Computed values

BaLaAlO4 [P212121] by DFT-r2SCAN -> volume 14.9 Å³/atom
BaVTeO₆ [P3̄1c, #163] by DFT-r2SCAN -> volume 14.9 Å³/atom
tetrarooseveltite (BiAsO₄) by DFT-r2SCAN -> volume 12.7 Å³/atom [experiment: volume 12.58 Å³/atom (diffraction)]
SiCl3 [C2/m] by r2SCAN+rVV10 -> volume 28.2 Å³/atom
tetragonal YNbO₄ by DFT-r2SCAN -> volume 12.4 Å³/atom [experiment: YNbO4 (C2/c): volume 12.22 Å³/atom (diffraction)]
RbNa3Li12Si4O16 [I4/m] by DFT-r2SCAN -> volume 10.3 Å³/atom
lutetium yttrium oxide Lu₁₅YO₂₄ [C2, #5] by DFT-r2SCAN -> volume 14.0 Å³/atom
AsTeSe₂ [P1, #1] by r2SCAN+rVV10 -> volume 31.9 Å³/atom